Computed values

γ-trisilicon tetranitride in Fd-3m, no. 227, under biaxial strain of -0.8% in the (110) plane by r2SCAN meta-GGA -> volume 8.1 Å³ per atom; vs experiment: unstrained Si3N4 (P63/m): volume 10.39 Å³/atom (150 K, diffraction)
aluminium antimonide (AlSb), under biaxial strain of +3% in the (001) plane by PBE+D3 -> theoretical smallest direct gap 1.015 eV; vs experiment: unstrained AlSb (F-43m): smallest direct gap 2.22 eV (300 K)
lead(II) titanate (PbTiO3) in R3m, no. 160 by PET-OMAD-S (machine-learned potential) (remark: doubtful: the cell is unstable against strain in DFT) -> elastic constant C11 239.2 GPa, elastic constant C12 90.93 GPa, elastic constant C13 55.20 GPa, elastic constant C33 190.3 GPa, elastic constant C44 -35.13 GPa
Ba2LaNbO6 in Fm-3m by DFT (PBE) -> theoretical smallest direct gap 3.078 eV